DFT results

Formula & Symmetry & Case & Method & Remark & Result & measured \\
\hline
tetragonal CH$_{4}$N$_{2}$Se & P4/nmm, No. 129 & - & LDA & doubtful: it relaxed to a cell whose proportions differ from the given one's by over 8% & c$_{33}$ 58.79 GPa; c$_{44}$ 11.11 GPa; Hill-averaged Poisson ratio 0.323 & - \\
C22H24S2 & P-1 & - & r2SCAN & doubtful & conduction-band effective mass 4.44 mₑ & - \\
HfNi3Si4 & Pm & -3% biaxial strain in the (010) plane & PBEsol & - & density of electronic states g(E) within roughly 0.2 eV on either side of the Fermi level 0.425 states/eV per atom; strain-induced change in total energy 20.49 meV/atom; average in-plane stress (tensile positive) -8.121 GPa & - \\
tetragonal FeGe$_{2}$ & P4$_{2}$/mnm, No. 136 & - & r2SCAN & - & average volume per atom 16 Å³/atom & - \\
monoclinic CuRu$_{4}$Ni$_{3}$ & P2/m, No. 10 & - & MACE-MPA-0 (machine-learned potential) & - & incompressibility 229 GPa & - \\
tetragonal Hf$_{2}$Co$_{3}$NiSi$_{4}$ & P-4m2, No. 115 & - & PBEsol & without LO-TO splitting & highest-frequency Γ mode without LO–TO splitting 528 cm⁻¹ & - \\
rhombohedral CuCN$_{2}$ & R-3m, No. 166 & -4.5% uniaxial strain along [0001], other dimensions held & r2SCAN+D3(BJ) & - & density of electronic states g(E) within roughly 0.2 eV on either side of the Fermi level 0.452 states/eV per atom; Fermi-surface average of v$_{F}$ 4.157 10⁵ m/s & - \\
NiCu6Al & P4/mmm & - & MACE-MPA-0 (machine-learned potential) & - & average volume per atom 12 Å³/atom & - \\
TiTaS2Se2 & C2/m & - & LDA & doubtful: it includes the strain energy of another functional's geometry & E$_{form}$ -1.2 eV/atom & - \\
monoclinic S$_{2}$As$_{2}$O$_{9}$ & P2$_{1}$/c, No. 14 & at 1 GPa & HSE06+D3(BJ) & - & average volume per atom 13 Å³/atom & S2As2O9 (P21/c) at ambient pressure: volume = 14.13 Å³/atom (diffraction) \\
TiReS4 & P-3m1 & at 4 GPa & LDA & - & net magnetic moment μ 0.0 μ_B/atom & - \\
monoclinic TiSnS$_{2}$Se$_{2}$ & C2/m, No. 12 & - & rVV10 & without LO-TO splitting & highest-frequency Γ mode without LO–TO splitting 307 cm⁻¹ & - \\